Simulation summary

Na₂BF₅ (#141) by r2SCAN meta-GGA => volume 13.2 Å^3/atom
HfZrAu2 (P4mm) by DFT (PBEsol) => volume 19.1 Å^3/atom
B19 TiAu (#51), -3% equibiaxial strain in (100) by EAM (force field) => volume 17.3 Å^3/atom; vs expt.: unstrained TiAu (Pm-3m): volume = 17.23 Å³/atom (diffraction)
PbGaAlO4 (P4/nbm) by MACE-MPA-0 (machine-learned potential) => volume 15.3 Å^3/atom
HfGe (P21/m) by PET-OMAD-S (machine-learned potential) => volume 17.9 Å^3/atom
La₂PSe (#166) by DFT (PBEsol) => volume 27.0 Å^3/atom
MnCoNi4 (Pmm2) by PET-OMat-S (machine-learned potential) => volume 11.1 Å^3/atom
Ta₂NbV₃Mn₆ (#65), +3% equibiaxial strain in (010) by HSE12 => volume 13.3 Å^3/atom
K₄SSe (#123) by PBEsol+D3(BJ) => volume 32.5 Å^3/atom
spinel CdAl₂O₄ (#227) by MACE-MPA-0 (machine-learned potential) => volume 10.8 Å^3/atom
NbZnIn₂ (#123) by r²SCAN+SOC => volume 18.8 Å^3/atom
Nb₂Ga₅Pd (#21) by r2SCAN meta-GGA => volume 15.8 Å^3/atom
Ta3C2As (P63/mmc) by PET-OMat-S (machine-learned potential) => volume 13.3 Å^3/atom
Ga3P2Sb (Imm2) by DFT (PBEsol) => volume 22.5 Å^3/atom
NaZn2GaO4 (I-42m), -1% biaxial strain in the (110) plane by DFT-LDA => volume 11.7 Å^3/atom
In₂C₃ (#12) by r2SCAN meta-GGA => volume 16.0 Å^3/atom